willemite-type Zn₂GeO₄ / optB88-vdW / cell parameter a: 14.370 Å / length of lattice vector c: 9.611 Å; vs expt.: a = 14.27, c = 9.581 Å (diffraction)
Bi2ZnB2O7 (Pba2) / vdW-DF2 / cell parameter a: 11.118 Å / cell parameter along the b axis: 11.254 Å / length of lattice vector c: 5.031 Å; vs expt.: a = 10.823, b = 11.016, c = 4.884 Å (293 K, diffraction, on the paper's own axes)
alpha-ThC₂ (C2/c, monoclinic) / GGA-PBEsol / cell parameter a: 6.664 Å / cell parameter along the b axis: 4.221 Å / length of lattice vector c: 6.643 Å / angle between the a and c axes: 103.79 degrees; vs expt.: a = 6.691, b = 4.231, c = 6.744 Å (monoclinic C2/c, powder, on the paper's own axes)
Tm2CdS4 (Fd-3m) / OFR2 / cell parameter a: 11.035 Å; vs expt.: a = 11.085 Å (experimental value from ICSD)
matlockite-type SrClF / r2SCAN+rVV10 / cell parameter a: 4.101 Å / length of lattice vector c: 6.935 Å; vs expt.: a = 4.126, c = 6.958 Å
Ga4SnSe7 (Pc) / GGA-PBEsol / cell parameter a: 7.565 Å / cell parameter along the b axis: 6.665 Å / length of lattice vector c: 13.027 Å / angle between the a and c axes: 106.93 degrees; vs expt.: a = 7.577, b = 6.666, c = 13.023 Å (293 K, X-ray diffraction, on the paper's own axes)
C-type Lu₂O₃ / r2SCAN+D3 / cell parameter a: 10.332 Å; vs expt.: a = 10.37 Å (cubic)
BaTi₄O₉ (Pmmn, orthorhombic) / revPBE / cell parameter a: 3.827 Å / cell parameter along the b axis: 14.775 Å / length of lattice vector c: 6.456 Å; vs expt.: a = 3.794, b = 14.527, c = 6.293 Å (on the paper's own axes)